First-principles data

LAK run on Rb4SSe [P4/mmm] finished: calculated energy band gap = 2.2 eV
r²SCAN run on S5 Ta1 V1 [P-1, triclinic] finished: compression modulus = 44 GPa
DD-r2SCANH run on Al2 O4 Sr1 [Pnma, orthorhombic], using the CaAl2O4 cell parameters finished: calculated lowest direct bandgap = 7.958 eV; vs expt.: unstrained Al2 O4 Sr1 (P21): optical gap 6.5 eV (onset of fundamental absorption in VUV spectra)
HSE run on F6 Ge1 Li1 Rb1 [P312, trigonal] finished: ΔHf = -2.9 eV/atom
GGA-PBEsol run on Al5 As3 P2 [I-4m2, tetragonal], (110)-plane biaxial strain: -1% finished: mean atomic volume = 22 Å^3/atom
SevenNet-0 (machine-learned potential) run on Mn3 V8 W1 [P-4m2, tetragonal] finished: compression modulus = 152 GPa
MACE-MPA-0 (machine-learned potential) run on NaBaSrO6I [F-43m] finished: arithmetic mean of the Voigt and Reuss shear moduli = 45.10 GPa, Young's modulus (Voigt–Reuss–Hill average) = 113.4 GPa, highest Γ-point phonon frequency of the simulation cell = 683.4 1/cm, νH = 0.257, isotropic aggregate VP = 5.064 km/s, transverse elastic wave velocity in the polycrystal = 2.897 km/s
r2SCAN+D3(BJ)-ATM run on CuCNS [P63mc] finished: relative permittivity εr (electronic contribution, averaged over directions) = 4.587, directionally averaged long-wavelength refractive index = 2.142, birefringence n∥ − n⊥ relative to the optic axis = 0.562
rVV10 run on Mo8 Nb1 Ta1 [Cmmm, orthorhombic] (remark: doubtful: it includes the strain energy of another functional's geometry) finished: enthalpy of mixing ΔH_mix from the I4/mmm end members TaMo4 and NbMo4 = 0.121 meV/atom
HSE run on Ga2 Ir1 [Fm-3m, cubic] finished: mean atomic volume = 17 Å^3/atom; vs expt.: Ga2 Ir1 (Cmcm): volume 15.32 Å³/atom (diffraction)
r2SCAN50 run on Ca4 O9 Ta2 [P6_3/m, hexagonal] finished: calculated energy band gap = 9.5 eV
GGA-PBEsol run on ZnSc2InN [P4/mmm] finished: calculated energy band gap = 0.0 eV
HSE run on La2PTe [R-3m], on the lattice of La2AsTe finished: lowest zone-center optical phonon frequency (negative if imaginary) = 94.87 1/cm
r²SCAN run on NaLuAs2O6 [R3] finished: direction-averaged hole mass mh (harmonic mean) = 1.413 m₀
optB88-vdW run on TaAu5 [Cmmm] finished: near-Fermi-level density of states (DOS, window half-width ≈ 0.2 eV) = 0.724 states/eV per atom
vdW-DF3-opt2 run on ε-InSe finished: calculated energy band gap = 0.3 eV; vs expt.: band gap 1.31 eV (4 K, near-band-edge photoluminescence peak)